{"formula": "NbFe4Al8", "sg": "I4/mmm", "xc": "phonons alone in PBEsol, with the spins held in order, at 300 K", "phonon-limited mean free path of electrons at 300 K [nm]": 8.0, "phonon-limited resistivity at 300 K [μΩ cm]": 24.72}
{"formula": "calcium ferrite-type MgAl2O4", "sg": "Pnma, #62", "xc": "a learned potential, harmonic, on a structure that the potential relaxed and DFT didn't", "lowest optical phonon at Γ (negative if imaginary) by a learned potential [cm⁻¹]": 121, "highest phonon at Γ without the LO shift by a learned potential [cm⁻¹]": 877, "lowest phonon among the waves that double the cell (negative if imaginary) by a learned potential [cm⁻¹]": 93, "most imaginary phonon (negative, or 0 if there is none) by a learned potential [cm⁻¹]": 0, "top of the phonon spectrum by a learned potential [cm⁻¹]": 958, "mean phonon frequency by a learned potential [cm⁻¹]": 469, "experiment": "MgAl2O4 (cubic spinel, Fd-3m): highest zone-centre phonon 768 cm⁻¹ (single crystal, confocal Raman)"}
{"formula": "Bi1 Sc4 Te3", "sg": "I4/mmm, #139", "xc": "r2SCAN+rVV10", "width of the hyperbolic range of photon energy [eV]": 0.00, "chroma C*": 7, "lightness L*": 60, "redness a*": 1, "yellowness b*": -7, "least plasma energy over polarisations [eV]": 3.40}
{"formula": "Cl6 Cr1 F1 Li4", "sg": "R3m, #160", "xc": "r2SCAN+U", "density [g/cm³]": 2.12, "energy above competing phases [meV/atom]": 25}
{"formula": "Ga3 Ir1 Y2", "sg": "Cm, #8", "xc": "r2SCAN meta-GGA", "bulk modulus [GPa]": 97}
{"formula": "O6 Pa1 V3", "sg": "R3, #146", "xc": "r2SCAN+U", "shear modulus [GPa]": 68, "Young's modulus [GPa]": 179}
{"formula": "β-CdP2", "xc": "HSE06 hybrid DFT", "computed band gap [eV]": 2.13, "experiment": "band gap 2.02 eV (single crystal, 293 K)"}
{"formula": "CeTe2I2", "sg": "C2/m", "xc": "r2SCAN+rVV10", "remark": "the magnetic order is undecided", "net magnetic moment [μB/atom]": 0.00}